Computed values

Crystal & Symmetry & System & Theory & Remark & Result & observed \\
\hline
triclinic Mg3Pb2S4Se2Zn & P1, triclinic & biaxially strained by +1.5% in the (001) plane, cell otherwise fixed & PBEsol & - & electron band mass 0.59 m_0 & - \\
tetragonal Mg7MnO8 & P4/mmm, tetragonal & - & PBEsol & - & net spin moment 0.3 μB per atom & - \\
trigonal HfPtS6Ti & P3m1, trigonal & - & r2SCAN & - & calculated direct band gap 0.568 eV & - \\
AgCuZnGeTe4 & I-4 & +1% biaxial strain in the (001) plane & r2SCAN & - & cell length a 6.190 Å; cell length c 12.13 Å; volumetric mass density 5.858 g/cm³; mean nearest-neighbour (NN) spacing 2.611 Å; shortest Cu nearest-neighbour distance 2.558 Å; distance from copper to the furthest atom in its first coordination sphere 2.558 Å & - \\
Mn4HgO5 & I4/m & - & HSE06 & - & net spin moment 2.0 μB per atom & - \\
hexagonal CsPZn & P-6m2, hexagonal & [1-100] axis strained uniaxially by -1.6% & r2SCAN & doubtful & electron band mass 0.58 m_0 & - \\
Mg2Be4Se3Te3 & P3m1 & on the lattice of Cd2Be4Se3Te3 & SG4 & - & hole effective mass mh* harmonically averaged over directions 0.432 m_0 & - \\
TaWMo2C4 & P3m1 & +2% biaxial strain in the (0001) plane & r2SCAN & - & near-Fermi-level density of states (DOS, window half-width ≈ 0.2 eV) 0.329 states/eV per atom; E_strained − E_unstrained 20.04 meV per atom; mean in-plane normal stress in the tension-positive convention 14.49 GPa & - \\
Nb4Ru5Ag & C2/m & - & r2SCAN & - & near-Fermi-level density of states (DOS, window half-width ≈ 0.2 eV) 0.553 states/eV per atom; shear modulus (VRH average) 81.47 GPa; Hill-averaged Young's modulus 218.4 GPa; Poisson's ratio (Hill) 0.341; speed of sound (longitudinal, polycrystalline) 5.697 km s⁻¹; polycrystalline transverse sound velocity 2.801 km s⁻¹ & - \\
tetragonal La3Ni2S6 & I4/mmm, tetragonal & (001) plane strained biaxially by +2.4% & HSE06 & - & E_strained − E_unstrained 14.57 meV per atom; mean in-plane normal stress in the tension-positive convention 4.268 GPa & - \\
tetragonal CdPb5S3Se3 & P4/mmm, tetragonal & - & SOGGA & - & shear modulus (VRH average) 28.61 GPa; Hill-averaged Young's modulus 73.70 GPa; elastic tensor component C11 97.15 GPa; elastic tensor component C12 61.36 GPa; elastic tensor component C13 16.11 GPa; elastic tensor component C33 139.9 GPa & - \\
rhombohedral C3Ge4NbSi6 & R3m, rhombohedral & - & PET-MAD-S 1.6 (machine-learned potential) & - & lowest Γ-point phonon frequency excluding acoustic modes (imaginary reported as negative) 40.09 1/cm & - \\
hexagonal AlGaNp & P6/mmm, hexagonal & P6/mmm site ordering, fraction of unlike pairs = 20% & LDA & - & net spin moment 0.6 μB per atom & - \\
dimorphite (As4S3) & Pnma, orthorhombic & at a pressure of 1 GPa & r²SCAN+D3(BJ) & - & calculated energy band gap 2.0 eV & - \\
monoclinic B2O9S2 & C2, monoclinic & (001) plane strained biaxially by +0.5% & HSE06+D3 & - & cell length a 7.809 Å; unit-cell parameter b 4.211 Å; cell length c 8.638 Å; volumetric mass density 2.694 g/cm³; mean nearest-neighbour (NN) spacing 1.435 Å; shortest O nearest-neighbour distance 1.375 Å & B2O9S2 (C2): a = 7.76, b = 4.166, c = 8.613 Å (quoted from Logemann and Wickleder, on the paper's own axes) \\
high-temperature BaO3Si & - & at a pressure of 6 GPa & PBEsol & - & volume per atom 14 Å³/atom & - \\